## V3Sb [Pm-3n], on the lattice of Nb3Sb
MS2 results
remark: doubtful
electronic density of states near the Fermi level (within about 0.2 eV): 0.549 states/eV per atom

## AlZrC2 [R-3m, No. 166]
r2SCAN results
electronic density of states near the Fermi level (within about 0.2 eV): 0.570 states/eV per atom
mean Fermi velocity ⟨vF⟩: 4.483 10⁵ m/s
Drude plasma energy ħω_p averaged over directions: 5.642 eV
in-plane Drude plasma frequency: 5.856 eV
Drude plasma energy ħω_p along the c axis: 5.186 eV
direction-averaged resistivity scaling figure of merit (ρ0λ): 7.969 10⁻¹⁶ Ω m²

## rock salt zirconium nitride
r2SCAN results
ρ(300 K): 14.6 μΩ-cm
experimental value: resistivity = 21 μΩ cm (fcc)

## A7 antimony, at 0.5 GPa
PBEsol results
remark: without LO-TO splitting
maximum zone-center phonon frequency (no LO-TO splitting): 136 cm-1
experimental value: Sb (R-3m) at ambient pressure: highest zone-centre phonon = 155.8 cm⁻¹ (single crystal, 7 K, femtosecond pump-probe reflectivity)

## CuPt-ordered InAlP2 [R3m, No. 160]
PBEsol results
conduction-band effective mass: 0.32 m₀

## rock salt rubidium chloride
HSE06@PBE results
computed minimum vertical band gap: 6.333 eV
experimental value: band gap = 8.2 eV (rocksalt, 80 K, direct, Γ15(3/2)-Γ1 interband threshold, optical absorption)

## HfAg2In [Fm-3m, No. 225], on the lattice of HfCu2In
PBEsol results
electronic density of states near the Fermi level (within about 0.2 eV): 0.297 states/eV per atom
mean Fermi velocity ⟨vF⟩: 7.792 10⁵ m/s

## half-Heusler TiNiSb
PBEsol results
E_form: -0.54 eV/atom

## NbRuAl2 [I-4m2, No. 119]
PBEsol results
mean atomic volume: 15.0 Å³ per atom

## Cr3Si-type trimolybdenum silicide
PBEsol results
mean atomic volume: 14.4 Å³ per atom
experimental value: volume = 14.61 Å³/atom (diffraction)

## B3 aluminum phosphide, +2% biaxial strain in the (001) plane, other dimensions held
r2SCAN results
strain energy per atom: 10.08 meV/atom
mean biaxial stress (tension positive): 3.791 GPa

## rock salt scandium monosulfide, at 2.5 GPa
PBEsol results
electronic density of states near the Fermi level (within about 0.2 eV): 0.489 states/eV per atom
mean Fermi velocity ⟨vF⟩: 7.694 10⁵ m/s
isotropic shear modulus μ (Hill approximation): 63.67 GPa
Hill Young's modulus EH: 162.6 GPa
c11: 301.1 GPa
c12: 31.66 GPa

## wurtzite AlN [P63mc], +3% uniaxial strain along [11-20]
PET-OMAD-S (machine-learned potential) results
mean atomic volume: 10.6 Å³ per atom
experimental value: unstrained AlN (P63mc): volume = 10.43 Å³/atom (diffraction)

## SrB2SnO6 [R-3, No. 148], on the lattice of CaB2SnO6
PBEsol results
computed band gap: 4.37 eV

## NaN3 [R-3m]
PBEsol results
static dielectric constant ε0: 5.0
experimental value: static permittivity = 6.4

## lithium antimonide [Fm-3m, No. 225], -1.6% biaxial strain in the (001) plane
CHGNet 0.3.0 (machine-learned potential) results
mean atomic volume: 17.8 Å³ per atom
experimental value: unstrained Li3Sb (Fm-3m): volume = 17.75 Å³/atom (diffraction)